First-principles data

Task: estimate the v2-sregTM result for Ga substituting for Mo in α-MoB2 (space group P6/mmm) (1 in 8).
Answer: mean density of states in a window of roughly ±0.4 eV centred on EF 0.470 states/eV per atom

Task: estimate the HSE06 result for the (110) facet of barium vanadium sulfide (BaVS₃) (space group #20) (t_film = 22.9 Å).
Answer: largest local magnetic moment (spin contribution) 1.050 μ_B

Q: What does r2SCAN give for YPo (space group Fm-3m)?
A: The compression modulus is 57 GPa.

Task: estimate the r2SCAN result for a neutral In vacancy (site 3 of 6) in In₆AlP₆Sb (space group #160) (pure-element reservoirs, 42-atom supercell).
Answer: formation enthalpy 1.4 eV

Q: What does optPBE-vdW give for a P substitutional on As (next to 3 As, 2 Mo and 1 V) in VMoAs₄ (space group #8) (on 1 of 24 sublattice sites)?
A: The mean density of states in a window of roughly ±0.4 eV centred on EF is 0.481 states/eV per atom.

Task: estimate the PET-MAD-S 1.6 (machine-learned potential) result for Cu₈Se (space group #139).
Answer: mean atomic volume 12 Å³ per atom

Task: estimate the r2SCAN result for TiNbO4 (space group Pmma).
Answer: unit-cell edge length a 3.910 Å, lattice parameter b 6.251 Å, lattice constant c 8.936 Å, density ρ 3.113 g/cm3, average nearest-neighbor distance 1.894 Å and closest atom–atom distance 1.850 Å

Q: What does PBEsol give for Ni₂CuIn₂ (space group #156)?
A: The lowest ω_opt(Γ) (< 0 if imaginary) is 77.32 cm-1.

Q: What does HISS give for Pt₃Cu₄(112̄0) surface (space group #160) (t_film = 5.3 Å)?
A: The mean density of states in a window of roughly ±0.2 eV centred on EF is 0.347 states/eV per atom.

Q: What does rVV10 give for NbSe₂IBr (space group #2)?
A: The mean atomic volume is 29 Å³ per atom.

Task: estimate the N12 result for a neutral Cu vacancy in PdAu₃Cu₂In₃ (space group #189) (27-atom host supercell).
Answer: mean density of states in a window of roughly ±0.4 eV centred on EF 0.365 states/eV per atom

Q: What does HISS give for a Bi substitutional on Ga in rocksalt gallium nitride (on 1 of 27 sublattice sites)?
A: The calculated maximum bandgap in the neighbourhood of the Fermi energy is 2.224 eV and the calculated E_gap (HOMO-LUMO) is 2.224 eV.
When undoped GaN (P63mc) is measured, the band gap is 3.34 eV.

Task: estimate the r2SCAN result for a neutral Ti vacancy (site 1 of 3) in Ti₃Cu₄In (space group #123) (pure-element reservoirs, 32-atom supercell).
Answer: formation enthalpy 2.3 eV

Q: What does r2SCAN give for MgHg₂Se₃ (space group #8)?
A: The Debye temperature from elastic wave velocities is 165.6 K.

Q: What does r2SCAN give for a Fe substitutional on Cu (site 2 of 2) in enargite-type copper selenophosphate (on 1 of 12 sublattice sites)?
A: The unit-cell edge length a is 7.700 Å, the lattice parameter b is 6.690 Å, the lattice constant c is 6.381 Å, the average nearest-neighbor distance at the 4-coordinate dopant site is 2.390 Å and the lattice volume change on a per-atom basis is 0.708 %.

Task: estimate the r2SCAN result for a N substitutional on O (next to 1 Bi and 2 Ga) in GaBiO₄ (space group #65) (on 1 of 16 sublattice sites).
Answer: substitution energy E_sub 4.2 eV

Q: What does r2SCAN+SOC give for a neutral Hf vacancy in ordered Hf₀.₅Ti₀.₅NiCuGa (space group #115) (pure-element reservoirs, 32-atom supercell) (remark: doubtful: it includes the strain energy of another functional's geometry)?
A: The formation enthalpy is 0.9 eV.

Q: What does PET-MAD-S 1.6+D3(BJ) (machine-learned potential) give for HfSe2 (space group R-3m)?
A: The Hill-averaged shear modulus GH is 19.69 GPa, the isotropic Young's modulus in the Voigt–Reuss–Hill (VRH) scheme is 49.45 GPa, the C11 is 116.5 GPa, the C12 is 23.60 GPa, the C13 is 8.92 GPa and the C33 is 37.33 GPa.

Task: estimate the r2SCAN+rVV10 result for ZrTi₂GeO₈(010) surface (space group #35) (t_film = 9.9 Å).
Answer: calculated band gap 1.5 eV

Task: estimate the r2SCAN+SOC result for BaMgAg₂In(100) surface (space group #119) (t_film = 4.5 Å).
Answer: vacuum work function 2.8 eV

Q: What does HSE06 give for Hf₂PdNi₃Al₂(112̄0) surface (space group #156) (t_film = 10.2 Å)?
A: The calculated band gap is 0.0 eV.

Q: What does LDA give for Y₄AgZn(110) surface (space group #123) (t_film = 10.0 Å)?
A: The calculated band gap is 0.0 eV.

Task: estimate the PBEsol result for a Ge substitutional on O in ceria (CeO₂) (Ge doping level: 3.12%).
Answer: total spin magnetic moment of the cell 4 μ_B and largest local magnetic moment (spin contribution) 0.281 μ_B

Task: estimate the PBEsol result for ordered Zr₀.₅Ti₀.₅MoC₂(010) surface (space group #12) (t_film = 7.7 Å).
Answer: vacuum work function 3.8 eV

Q: What does r2SCAN give for a (110) film of IrRh4 (about 8 Å thick ({210} on the underlying cubic axes), with Cu for the outermost Rh)?
A: The vacuum work function is 4.7 eV.

Task: estimate the HISS result for Ba2PbF6 (space group Immm).
Answer: calculated minimum direct band gap 7.410 eV and directional harmonic mean hole mass ⟨1/mh*⟩⁻¹ 2.892 mₑ

Q: What does LDA give for neutral antisite Si on the Ge sublattice (next to 3 Ge, 2 Si, 2 Ti and 3 V) in Ti₃VGe₄Si₄ (space group #5) (36-atom host supercell)?
A: The mean density of states in a window of roughly ±0.4 eV centred on EF is 0.357 states/eV per atom.

Q: What does r2SCAN give for the (100) surface of Zr4CoNi (space group I422) (12.7 Å film)?
A: The surface energy γ is 2.0 J m⁻².

Q: What does HSE06 give for the (010) surface of LaAuS2 (space group C2/m) (11.5 Å film) (remark: doubtful: it includes the strain energy of another functional's geometry)?
A: The surface energy γ is 0.5 J m⁻².

Q: What does HSE06 give for a Hf substitutional on Yb (20-fold site) in YbCuAl₂ (space group #12) (on 1 of 9 sublattice sites)?
A: The mean density of states in a window of roughly ±0.4 eV centred on EF is 0.376 states/eV per atom.

Task: estimate the HSE12s result for a N substitutional on O in a sheet of CdSn₂O₂Br₂ (N doping level: 10%).
Answer: conduction band minimum below the vacuum level 5.4 eV

Task: estimate the SG4 result for MgBePbGeP₄ (space group #82).
Answer: directional harmonic mean hole mass ⟨1/mh*⟩⁻¹ 0.199 mₑ, Hill-averaged shear modulus GH 35.29 GPa, isotropic Young's modulus in the Voigt–Reuss–Hill (VRH) scheme 90.77 GPa, C11 102.9 GPa, C12 54.73 GPa and C13 55.55 GPa